DFT results

Crystal & Symmetry & Case & Theory & Volume [Å³/atom] & expt. \\
\hline
Tl$_2$NaInF$_6$ (thallium sodium indium fluoride) & No. 87 & - & PBEsol & 16.2 & - \\
SrCaMg4Ga2Sn2 & Amm2 & - & HSE06 & 25.4 & - \\
Pb$_3$CdSe$_3$Te & No. 160 & - & MACE-MPA-0 (machine-learned potential) & 34.5 & - \\
InGaAl2O6 & R-3 & - & PET-OMAD-S (machine-learned potential) & 10.6 & - \\
KGaSe$_2$ (potassium gallium selenide) & No. 15 & (001) plane strained biaxially by +0.8% & LDA & 27.7 & - \\
BiLi$_2$SbSe$_4$ & No. 10 & - & PBEsol & 22.9 & - \\
In$_2$TeSe & No. 187 & - & HSE06+D3 & 33.1 & - \\
TaNbBi$_2$O$_{10}$ (tantalum niobium bismuth oxide) & No. 38 & - & HISS & 17.8 & - \\
Al$_2$Ga$_2$As$_3$Sb & No. 35 & - & PBEsol & 24.2 & - \\
Ta-Nb-Zn-Ni compound TaNbZnNi & No. 99 & - & OFR2 & 14.8 & - \\
W-Co compound W$_2$Co & No. 69 & - & r2SCAN & 14.0 & - \\
Ta-Nb-Pt compound Ta$_5$Nb$_3$Pt$_4$ & No. 107 & - & r2SCAN & 17.2 & - \\
chalcopyrite copper thiogallate & - & - & r2SCAN & 18.6 & volume 18.72 Å³/atom (diffraction) \\
Zn$_2$Cd$_3$S$_4$Se & No. 160 & - & r2SCAN & 23.6 & - \\
Mg-Zn compound Mg$_5$Zn & No. 189 & - & LDA & 19.8 & - \\
Mg-Rh-Ag compound Mg$_4$RhAg & No. 123 & - & r2SCAN+SOC & 17.9 & - \\
Cu$_2$LaGeSi & No. 107 & - & vdW-DF3-opt2 & 17.4 & - \\
MgBi$_2$O$_6$ (magnesium bismuth oxide) & No. 136 & +2% [001] uniaxial strain & PET-OMat-S+D3(BJ) (machine-learned potential) & 13.2 & - \\
Ta-Rh compound Ta$_3$Rh$_5$ & No. 65 & - & HSE06 & 15.1 & - \\
Hf$_2$NSe & No. 160 & - & TM & 15.0 & - \\
Lu$_3$Zr$_2$N$_4$ (lutetium zirconium nitride) & No. 164 & - & PBEsol & 14.0 & - \\
Co-Pd-Al compound CoPd$_2$Al$_3$ & No. 123 & - & LDA & 12.9 & - \\
La2Cd4Zn2GaSn & C222 & - & HSE03 & 24.1 & - \\
Ga$_3$BAs$_4$ & No. 115 & - & r2SCAN0 & 20.0 & - \\